Simulation summary

- Hf5Ru6Ga2 intermetallic in I4/mmm, no. 139: r²SCAN density ρ 12.92 g/cm3, formation energy with respect to competing phases 0 meV atom⁻¹, energy of cohesion 6.56 eV atom⁻¹, N(E_F) 0.11 per eV per atom
- Mg2Hf3O8 in P4332: r²SCAN enthalpy of formation -3.46 eV atom⁻¹
- SrO2 in I4/mmm: r²SCAN+U+rVV10 calculated VBM–CBM gap 3.41 eV
- zirconium cobalt in Cmcm, no. 63: r²SCAN enthalpy of formation -0.21 eV atom⁻¹; vs measured: ZrCo (Pm-3m): formation enthalpy -71.6 kJ/mol (298 K, direct synthesis calorimetry)
- sodium cobalt oxide (Na2Co5O10) in P-1, no. 2: r²SCAN+U+rVV10 average sound velocity v_m 3.11 km s⁻¹, maximum sound velocity over all directions 8.17 km s⁻¹, minimum sound velocity over all directions 1.73 km s⁻¹, longitudinal acoustic impedance of the polycrystalline aggregate 25.8 MRayl, minimum lattice thermal conductivity at 300 K (Cahill model) 1.17 W/(m·K)
- beta-silver orthovanadate, (110) slab: HSE06, with the vacuum from r²SCAN+rVV10 IP_HSE06 7.15 eV, E_vac − E_CBM (HSE06, most stable face) 5.17 eV
- calcium oxide: r²SCAN, without spin-orbit coupling, over all directions average electron effective mass 0.57 mₑ; vs measured: CaO (phase not stated): electron mass 0.68 m_e (700 to 800 K, polaron, Hall mobility)
- C1 O1 Zr2 in I4_1/amd, no. 141, (001) slab: r²SCAN surface energy 1.76 J m-2
- yttrium palladium nitride (Y2PdN) in Cmcm, no. 63: LDA enthalpy of formation -1.36 eV atom⁻¹
- barium copper selenide (BaCu4Se3) in P4/mmm, no. 123: r²SCAN shear elastic modulus 19 GPa, Young's modulus (Y) 52 GPa
- potassium sodium cadmium telluride (KNaCdTe2) in P3m1, no. 156: r²SCAN+rVV10 density ρ 4.24 g/cm3, formation energy with respect to competing phases 52 meV atom⁻¹, energy of cohesion 2.61 eV atom⁻¹
- GdCuHg30Se8S24 in Cm: r²SCAN+rVV10 (remark: the magnetic order is undecided) magnetic moment per atom 0.11 μB/atom
- Ho2ScIr2Si3 in Cmcm: r²SCAN (remark: 4f levels left out) calculated VBM–CBM gap 0.00 eV
- chalcopyrite cadmium silicon arsenide in I-42d, no. 122: HSE06+D3 calculated minimum direct band gap 1.69 eV, calculated E_g (with SOC) 1.64 eV, density ρ 5.24 g/cm3, formation energy with respect to competing phases -45 meV atom⁻¹; vs measured: band gap 1.6 eV, band gap 1.6 eV (chalcopyrite, 298 K), density 5.12 g/cm³ (chalcopyrite, 298 K, X-ray)
- zinc gold fluoride (ZnAuF7) in Imma, no. 74: r²SCAN+rVV10 average volume per atom 14.2 Å³ per atom
- Ag3 Ca2 O6 Sb1 in C2/m, no. 12: HSE06 calculated minimum direct band gap 2.63 eV, calculated E_g (with SOC) 2.55 eV, density ρ 5.52 g/cm3, formation energy with respect to competing phases -55 meV atom⁻¹
- Zr3Si4SbSe in Amm2, (001) surface: r²SCAN surface energy 0.26 J m-2
- Ti3B8O6N8 in P21: r²SCAN magnetic moment per atom 0.00 μB/atom
- FeSi-type rhenium monosilicide: PBEsol magnetic moment per atom 0.00 μB/atom
- LaNi4Rh intermetallic in Cmmm, no. 65: r²SCAN enthalpy of formation -0.29 eV atom⁻¹
- KSr2PbCuO4 in P-1: r²SCAN average volume per atom 18.2 Å³ per atom
- NaMoSeS in P-1, (001) surface: r²SCAN+rVV10 (remark: may be polar) surface energy 0.79 J m-2
- silver tetrachloropalladate in P4/ncc, no. 130: G0W0@r²SCAN (with r²SCAN's spin-orbit coupling added) calculated G0W0+SOC direct band gap 2.56 eV, calculated direct QP gap minus fundamental QP gap (G_0W_0, SOC included) 0.03 eV
- lanthanum aluminum nitride (La4AlN3) in I4mm, no. 107: r²SCAN density ρ 6.20 g/cm3, formation energy with respect to competing phases 24 meV atom⁻¹, energy of cohesion 5.46 eV atom⁻¹, N(E_F) 0.28 per eV per atom
- Cd5 O10 P2 in P2_1/c, no. 14, (10-2) slab: r²SCAN+rVV10 surface energy 1.12 J m-2
- barium bismuth oxide (BaBi2O4) in C2/c, no. 15, (10-1) slab: r²SCAN+U surface energy 0.20 J m-2
- barium vanadium molybdenum fluoride (Ba16V7MoF48) in P-1, no. 2: r²SCAN+U (remark: the magnetic order is undecided) largest atomic magnetic moment 2.23 Bohr magnetons, J_s 0.01 T, ferromagnetic stabilization energy relative to the lowest competing magnetic order 0.0 meV per magnetic atom
- Hf2In4Sn intermetallic in P4/mbm, no. 127: PBEsol magnetic moment per atom 0.00 μB/atom
- NbGa3 intermetallic in I4/mmm, no. 139, (112) slab: the study of adsorption in HSE06+D4 (starting from r²SCAN+rVV10's structures) E_ads(H) from HSE06+D4 -0.41 eV
- AgMo3O10 in Pnna: r²SCAN+U average volume per atom 20.3 Å³ per atom
- O5 Sb1 Ta1 in P2_1/c, no. 14, (101) slab: r²SCAN surface energy 1.36 J m-2
- Ba4 Na1 S4 Si1 in I-4, no. 82, neutral V_S center, S-rich conditions: r²SCAN defect formation energy 4.89 eV